{"formula": "AlNb2Ru3", "sg": "#123", "xc": "PBEsol", "single-crystal elastic constant C33 [GPa]": 367.0, "single-crystal elastic constant C44 [GPa]": 90.96, "Hill-averaged Poisson ratio": 0.343, "longitudinal sound speed in the polycrystalline material [km s⁻¹]": 6.069, "polycrystalline shear wave velocity [km s⁻¹]": 2.964, "Debye temperature from elastic constants [K]": 404.3}
{"formula": "InAl2NAs2", "sg": "#119", "case": "+3% (001) biaxial strain", "xc": "SCAN+rVV10", "ΔE vs. the undeformed cell [meV atom⁻¹]": 13.88, "average in-plane stress (σ_xx + σ_yy)/2 (tensile > 0) [GPa]": 3.975}
{"formula": "SrMgZn2Al2", "sg": "#164", "xc": "GAM", "remark": "doubtful: it relaxed to a cell whose proportions differ from the given one's by over 8%", "ΔE_f [eV/atom]": 0.2}
{"formula": "SbF3", "sg": "#40", "case": "pressurized to 1 GPa", "xc": "r²SCAN+rVV10", "calculated band-gap energy [eV]": 4.9, "expt.": "SbF3 (Ama2) at ambient pressure: optical gap = 4.3 eV (UV-vis-NIR absorption edge)"}
{"formula": "Si2CGe", "sg": "#42", "case": "ε_[001] = -1.6%, uniaxial", "xc": "HSE06", "ΔE vs. the undeformed cell [meV atom⁻¹]": 2.478, "uniaxial stress (+ tensile, − compressive) [GPa]": -3.018}
{"formula": "ordered Cd0.25Mg0.75S", "sg": "#25", "xc": "PBEsol", "V/N [Å3/atom]": 23}
{"formula": "TiGeO4", "sg": "#119", "case": "-3% (001) biaxial strain", "xc": "PET-OMat-S (machine-learned potential)", "V/N [Å3/atom]": 11}
{"formula": "In3SbSe2", "sg": "#71", "case": "pressurized to 0.5 GPa", "xc": "LDA", "DOS near E_F (about ±0.2 eV) [states/eV per atom]": 0.306}
{"formula": "Au6BSn2", "sg": "#225", "xc": "r²SCAN", "V/N [Å3/atom]": 18}
{"formula": "ICl", "sg": "Cmcm", "xc": "rVV10", "remark": "doubtful: it relaxed to a cell whose proportions differ from the given one's by over 8%", "calculated band-gap energy [eV]": 1.0}
{"formula": "ordered Ba0.5Sr0.25Ca0.25S", "sg": "#10", "case": "ε_[100] = +2.25%, uniaxial", "xc": "r²SCAN", "wavenumber of the lowest-lying optical phonon at the Brillouin zone centre (negative if imaginary) [cm⁻¹]": 68.48}
{"formula": "ordered Mg0.5Zn0.5Y2O4", "sg": "#216", "xc": "optPBE-vdW", "CBM effective mass [m_e]": 0.42}